{"compound": "BaNd2O4", "space_group": "Cmcm, #63", "method": "DFT-PBEsol", "density ρ [g/cm^3]": 7.020, "mean NN distance [angstrom]": 2.352, "lattice parameter a [angstrom]": 3.511, "length of lattice vector b [angstrom]": 11.57, "c lattice constant [angstrom]": 11.41, "avg. NN distance at the Nd site (6 neighbors) [angstrom]": 2.369}
{"compound": "ZnTiBr6", "space_group": "R-3", "method": "SCAN0", "calculated direct gap Eg,dir [eV]": 3.186}
{"compound": "ZnY2Pd3", "space_group": "P4/mmm, #123", "system": "+2% biaxial strain in the (001) plane", "method": "LAK", "remark": "doubtful: the k-mesh, or the interpolation on it, may be too coarse", "electronic DOS in a window of about ±0.2 eV centered on the Fermi energy [states/eV per atom]": 0.474}
{"compound": "Hf3Sn", "space_group": "Pm-3n, #223", "method": "hybrid DFT (HSE06)", "K0 [GPa]": 115}
{"compound": "Nb4Co3Ni3Al2", "space_group": "Pm, #6", "method": "hybrid DFT (HSE06)", "E_f [eV atom⁻¹]": -0.1}
{"compound": "Cu2Te", "space_group": "Cmcm", "method": "r2SCAN+rVV10+SOC", "E_f [eV atom⁻¹]": 0.0, "measured": "Cu2Te (hexagonal, P6/mmm): formation enthalpy -41.8 kJ/mol (298 K)"}
{"compound": "SnGe4S2Te3", "space_group": "Cm", "method": "DFT-PBEsol", "mean atomic volume [A^3/atom]": 24}
{"compound": "Mo2TaNbAs6", "space_group": "Cm, #8", "system": "at 12 GPa", "method": "DFT (r2SCAN)", "electronic DOS in a window of about ±0.2 eV centered on the Fermi energy [states/eV per atom]": 0.372}
{"compound": "ZrTiGe", "space_group": "P-62m, #189", "method": "DFT (LDA)", "electronic DOS in a window of about ±0.2 eV centered on the Fermi energy [states/eV per atom]": 0.713}
{"compound": "β-tridymite silicon(IV) oxide", "space_group": "P63/mmc, #194", "system": "+1.5% shear strain between [11-20] and [0001]", "method": "DFT (r2SCAN)", "conduction-band effective mass [m0]": 0.60, "measured": "SiO2 (amorphous): electron mass 0.5 m_e (film, tunnelling effective mass, thermally grown thin oxide, Fowler-Nordheim tunnelling)"}
{"compound": "Li2GeO3 (lithium metagermanate)", "space_group": "Cmc21, #36", "method": "DFT (LDA)", "remark": "doubtful: it includes the strain energy of another functional's geometry", "E_f [eV atom⁻¹]": -2.2}
{"compound": "Ba3Sc4O9", "space_group": "R-3", "method": "DFT (r2SCAN)", "calculated energy band gap [eV]": 4.2}
{"compound": "Cr2Ir", "space_group": "Cmcm, #63", "system": "+1.5% biaxial strain in the (001) plane", "method": "DFT (r2SCAN)", "longest Cr bond length in the first coordination shell [angstrom]": 2.898, "(001) out-of-plane strain [%]": -1.316}
{"compound": "CaCdPH", "space_group": "P63mc, #186", "method": "SevenNet-l3i5 (machine-learned potential)", "elastic modulus C44 [GPa]": 28.12, "Hill-averaged Poisson ratio": 0.283, "longitudinal wave speed cL in a polycrystal [km s⁻¹]": 4.714, "transverse wave speed cT in a polycrystalline solid [km s⁻¹]": 2.595, "θD from the mean sound velocity [K]": 321.3}
{"compound": "ZnAl4As4S", "space_group": "R3m, #160", "method": "DFT-PBEsol", "hole effective mass (harmonic mean over directions) [m0]": 0.291}
{"compound": "KCaTa2O6", "space_group": "Fm-3m, #225", "method": "DFT (r2SCAN)", "K0 [GPa]": 209}
{"compound": "V5CuCo4", "space_group": "P4/mmm, #123", "method": "DFT (r2SCAN)", "elastic modulus C33 [GPa]": 330.6, "elastic modulus C44 [GPa]": 110.2, "Hill-averaged Poisson ratio": 0.365, "longitudinal wave speed cL in a polycrystal [km s⁻¹]": 6.315, "transverse wave speed cT in a polycrystalline solid [km s⁻¹]": 2.911, "θD from the mean sound velocity [K]": 431.2}
{"compound": "Sr2Zn4GeSi3", "space_group": "P-4m2, #115", "system": "+2% biaxial strain in the (001) plane", "method": "rSCAN", "electronic DOS in a window of about ±0.2 eV centered on the Fermi energy [states/eV per atom]": 0.226}
{"compound": "Au2AlGaO4", "space_group": "R-3m, #166", "method": "DFT (r2SCAN)", "elastic modulus C33 [GPa]": 490.4, "elastic modulus C44 [GPa]": 31.21, "Hill-averaged Poisson ratio": 0.338, "longitudinal wave speed cL in a polycrystal [km s⁻¹]": 5.282, "transverse wave speed cT in a polycrystalline solid [km s⁻¹]": 2.615, "θD from the mean sound velocity [K]": 386.3}
{"compound": "Sc2ZrIn", "space_group": "P4/mmm", "method": "PET-OMat-S (machine-learned potential)", "elastic modulus C44 [GPa]": 64.53, "Hill-averaged Poisson ratio": 0.261, "longitudinal wave speed cL in a polycrystal [km s⁻¹]": 4.705, "transverse wave speed cT in a polycrystalline solid [km s⁻¹]": 2.675, "θD from the mean sound velocity [K]": 310.3}
{"compound": "CsRbO2", "space_group": "C2", "system": "C2 order with 62% unlike pairs", "method": "SevenNet-l3i5 (machine-learned potential)", "K0 [GPa]": 24}
{"compound": "AuCuFe2O4", "space_group": "P-6m2, #187", "method": "LAK", "largest atomic spin magnetic moment [μ_B]": 4.138}
{"compound": "UCu2", "space_group": "Cmcm, #63", "method": "SevenNet-0 (machine-learned potential)", "remark": "without LO-TO splitting", "highest phonon wavenumber at q = 0 (without LO–TO splitting) [cm-1]": 291}
{"compound": "C50H60N4S2", "space_group": "P-1, #2", "system": "at 2 GPa", "method": "rVV10", "remark": "doubtful: the cell isn't fully relaxed", "mean atomic volume [A^3/atom]": 8, "measured": "C50H60N4S2 (P-1) at ambient pressure: volume 9.71 Å³/atom (293 K, diffraction)"}
{"compound": "CsHg2InTe4", "space_group": "I222", "method": "PET-OMat-S (machine-learned potential)", "GH [GPa]": 4.88, "Young's modulus E in the Hill approximation [GPa]": 12.36, "Hill-averaged Poisson ratio": 0.267, "longitudinal wave speed cL in a polycrystal [km s⁻¹]": 1.679, "transverse wave speed cT in a polycrystalline solid [km s⁻¹]": 0.947, "θD from the mean sound velocity [K]": 88.66}
{"compound": "ZrNbSi2P2", "space_group": "P4mm, #99", "method": "PET-OMAD-S (machine-learned potential)", "remark": "without LO-TO splitting", "highest phonon wavenumber at q = 0 (without LO–TO splitting) [cm-1]": 411}
{"compound": "Bi4Sb2Se3", "space_group": "P-3m1, #164", "method": "r2SCAN+D3(BJ)", "conduction-band effective mass [m0]": 0.09}
{"compound": "MnFe2PdNi2", "space_group": "P4mm", "method": "HSEsol", "remark": "doubtful: it relaxed to a cell whose proportions differ from the given one's by over 8%", "net magnetization [μB per atom]": 2.2}
{"compound": "Hg4Se3Te", "space_group": "R3m, #160", "system": "-2% biaxial strain in the (0001) plane", "method": "DFT (r2SCAN)", "mean atomic volume [A^3/atom]": 30}
{"compound": "α′-digallium trisulfide", "space_group": "Cc, #9", "method": "hybrid DFT (HSE06)", "calculated energy band gap [eV]": 3.0, "measured": "band gap 2.8 eV"}
{"compound": "Co3Al4", "space_group": "I4/mmm, #139", "method": "hybrid DFT (HSE06)", "E_f [eV atom⁻¹]": -0.4}
{"compound": "C7H3IN4", "space_group": "P21, #4", "method": "PET-OMAD-S+D3(BJ) (machine-learned potential)", "softest optical mode frequency at q = 0 (negative if unstable) [cm-1]": -54.89}